First-principles data

Calculations on TiVO4 (space group Imm2) with PBE yield an E_form of -2.67 eV/atom.

Calculations on ordered Sn0.25Si1.25Ge0.5C (space group P3m1, trigonal) (+2.4% strain applied along the [1-100] axis) with PBE yield a calculated bandgap energy of 0.00 eV.

Calculations on wurtzite AlP (space group P63mc, hexagonal) with SevenNet-0 (machine-learned potential) yield a bulk modulus K of 86 GPa. In the lab, AlP (F-43m) shows a bulk modulus of 95 GPa.

With HSE03, we obtain for rock salt SrSe (space group Fm-3m, cubic) a calculated bandgap energy of 2.83 eV. In the lab, it shows a band gap of 3.81 eV (NaCl structure, 2 K, indirect, X-Gamma).

With r²SCAN, we obtain for Ag2 In1 Sn1 (space group P3m1, trigonal) (remark: doubtful) an electronic DOS in a window of about ±0.2 eV centered on the Fermi energy of 0.306 states/eV per atom.

Calculations on TiZrO4 (space group R-3m) (at 5 GPa) with LAK yield a mh* (harmonic average over directions) of 0.738 m0.

With PBE, we obtain for Ca1 Fe4 P2 (space group P42/mnm, tetragonal) an average volume per atom of 12.7 Å3/atom.

With r²SCAN, we obtain for SnSb2Se2Te2 (space group R-3m) (-1.6% biaxial strain in the (0001) plane) a (0001) out-of-plane strain of 2.124 %.

Calculations on O5 Ti1 W1 (space group Pmn21, orthorhombic) with RPBE yield an average volume per atom of 14.0 Å3/atom.

Calculations on ordered Hg0.25Zn0.75S0.5Se0.5 (space group P3m1, trigonal) with PET-OMAD-S (machine-learned potential) yield an E_form of -0.57 eV/atom.

With PBE+U, we obtain for Fe5 Li2 Na6 O10 (space group Cm, monoclinic) an average volume per atom of 14.0 Å3/atom.

Calculations on ordered ScTa0.5Nb0.5O4 (space group P2, monoclinic) (+4.5% shear deformation between [010] and [100]) with r²SCAN yield an electron effective mass of 2.15 m0.

With LDA, we obtain for ordered Sn0.25Ge0.25Si0.5O2 (space group P2/m, monoclinic) (-0.75% isotropic strain within the (001) plane) a mh* (harmonic average over directions) of 1.360 m0.

With LDA, we obtain for Al1 As1 In2 Sb2 (space group P3m1, trigonal) an average volume per atom of 29.8 Å3/atom.

With PBEsol, we obtain for tetragonal PbTiO3 (space group P4mm, tetragonal) (+1.5% strain applied along the [001] axis) an average volume per atom of 12.8 Å3/atom. When unstrained PbTiO3 (P4mm) is measured, the volume is 12.62 Å³/atom (298 K, diffraction).

With PBE, we obtain for Ag2 As2 S6 Sn1 (space group P-3, trigonal) (remark: without LO-TO splitting) a highest phonon wavenumber at q = 0 (without LO–TO splitting) of 360 cm⁻¹.

Calculations on ordered W0.5Mo0.5TaS4 (space group P3m1, trigonal) with PBE+D3(BJ) yield a cell length a of 3.227 Å, a unit-cell parameter c of 24.05 Å, a mass density of 6.874 g/cm³, an average nearest-neighbor distance of 2.434 Å, a minimum first-shell distance around S of 2.415 Å and a longest S bond length in the first coordination shell of 2.452 Å.

Calculations on ordered KAgSe0.5Te0.5 (space group P4mm, tetragonal) with PBE+D3 yield a minimum optical phonon frequency ω_min at the Γ point (imaginary modes negative) of 20.94 cm⁻¹.

With PET-OMat-S (machine-learned potential), we obtain for Co1 Ga4 Th1 (space group Cmcm, orthorhombic) (-1.5% strain applied along the [001] axis) a strain energy Es of 1.318 meV atom⁻¹ and an axial stress under uniaxial loading (tensile positive) of -1.583 GPa.

With PBEsol, we obtain for Mo1 N2 Ti1 (space group P-6, hexagonal) (-1.5% strain applied along the [1-100] axis) a calculated bandgap energy of 0.00 eV.

Calculations on HfSn2TiO8 (space group C2/m) with WC yield a calculated direct band gap of 2.016 eV.

With PBEsol, we obtain for ScAlO3 (space group R-3c) a calculated direct band gap of 3.999 eV.

With PBEsol+SOC, we obtain for α-Sn an electronic DOS in a window of about ±0.2 eV centered on the Fermi energy of 0.072 states/eV per atom.

Calculations on A15 V3Sn (+1% isotropic strain within the (001) plane) with r²SCAN yield an electronic DOS in a window of about ±0.2 eV centered on the Fermi energy of 1.278 states/eV per atom.

With r²SCAN, we obtain for Ir1 Si4 Ti3 (space group Pm, monoclinic) (+0.5% isotropic strain within the (001) plane) a cell length a of 4.939 Å, a b-axis length of 3.778 Å, a unit-cell parameter c of 6.187 Å, a mass density of 6.449 g/cm³, an average nearest-neighbor distance of 2.486 Å and a minimum first-shell distance around Ir of 2.489 Å.

Calculations on Co1 Ni1 Ru1 Si6 (space group I4mm, tetragonal) with PBEsol yield a cell length a of 3.790 Å, a unit-cell parameter c of 16.74 Å, a mass density of 5.347 g/cm³ and an average nearest-neighbor distance of 2.322 Å.

Calculations on a two-dimensional structure of Mo1 S4 Sn1 with rev-vdW-DF2 yield a calculated bandgap energy of 0.00 eV.

Calculations on Hf3 N7 Si1 Zr3 (space group I4mm, tetragonal) with PET-OMAD-S (machine-learned potential) yield an average volume per atom of 11.2 Å3/atom.

Calculations on SnSiO4 (space group Cmmm) with vdW-DF-cx yield a mh* (harmonic average over directions) of 1.444 m0.

Calculations on Bi1 Mn1 Te3 (space group C2/m, monoclinic) (+1.5% shear deformation between [001] and [010]) with rev-vdW-DF2 yield an average nearest-neighbor distance of 2.758 Å, a minimum first-shell distance around Bi of 3.069 Å and a longest Bi bond length in the first coordination shell of 3.106 Å.

Calculations on ordered Pt2Ge0.5Si0.5 (space group P-6m2, hexagonal) with PET-OMat-S (machine-learned potential) yield an average volume per atom of 15.6 Å3/atom.

With PBE, we obtain for ordered CdTe0.75Se0.25 (space group R3m, rhombohedral) an average volume per atom of 28.1 Å3/atom.